Computed values

We ran r2SCAN+U on O6 Sc1 Y3 (R-3, #148) and found that its net spin moment is 0.00 Bohr magnetons per atom. We ran r2SCAN meta-GGA on Cs1 F6 In1 Rb2 (C2/c, #15) and found that its density ρ is 3.97 g/cm3, its energy above the convex hull of competing phases is 27 meV/atom and its E_coh per atom is 3.94 eV atom⁻¹. We ran HSE06 hybrid DFT on B1 K1 Na2 O3 (Pmmn, #59) and found that its calculated Eg is 4.68 eV. When double perovskite Gd2NiMnO6 is calculated with DFT (PBE), the largest atomic magnetic moment is 6.78 μ_B, the magnetisation μ0M is 0.93 T and the energetic preference for ferromagnetism over the lowest-lying alternative ordering is -8 meV per magnetic atom. When Gd2NiMnO6 (P21/c) is measured, the saturation moment per atom is 1.89 μB (monoclinic double perovskite P21/n, ceramic, 2 K, SQUID-VSM isothermal magnetisation).